{"formula": "w-aluminum nitride", "case": "biaxially strained by +2.4% in the (11-20) plane, cell otherwise fixed", "xc": "PBE0@PBE", "computed Eg^dir [eV]": 5.755, "experiment": "unstrained AlN (wurtzite, P63mc): band gap 6.2 eV (298 K)"}
{"formula": "rhombohedral bismuth(III) telluride (Bi2Te3)", "sg": "R-3m", "xc": "LDA", "V/N [Å³/atom]": 33, "experiment": "volume 33.87 Å³/atom (diffraction)"}
{"formula": "monoclinic Ag2NiSn", "sg": "Pm", "case": "(001)-plane biaxial strain: +2.25%", "xc": "PW91", "computed band gap Eg [eV]": 0.0}
{"formula": "tetragonal B2S2Te", "sg": "I41md", "xc": "PBEsol", "V/N [Å³/atom]": 16}